Computed values

formula & space group & system & method & calculated bandgap [eV] & lab value \\
\hline
monoclinic In₄Se₃S & Cm & 2D sheet, 1 layer & HSE06@PBE & 2.37 & - \\
rock-salt ScN & Fm-3m & (110) surface, 4.7 Å film & RPBE & 0.00 & bulk ScN (Fm-3m): band gap = 0.9 eV \\
cubic K₂NaCoF₆ & F-43m & - & MS2 & 0.00 & - \\
(100)-oriented orthorhombic In₄AlP₅ surface & Imm2 & 6.2 Å film & PBE+D3 & 0.77 & Al0.2In0.8P (P63mc): band gap = 1.8 eV (nanostructure, 300 K, broad cathodoluminescence peak assigned to the shell) \\
(11-20)-oriented w-BN surface & - & 5.1 Å film & GGA-PBE & 3.94 & bulk BN (hexagonal, P63/mmc): band gap = 5.9 eV (direct) \\
(100)-oriented tetragonal SiGeC₂ surface & P-4m2 & 7.9 Å film, hydrogen-capped & SCAN & 2.43 & - \\
zinc-blende InSb & F-43m & (110) surface, 18.8 Å film & PW91 & 0.27 & bulk InSb (ZnS type, F-43m): band gap = 0.17 eV (298 K) \\
(110)-oriented thortveitite-type Y₂Si₂O₇ surface & - & 5.4 Å film & GGA-PBEsol & 3.76 & - \\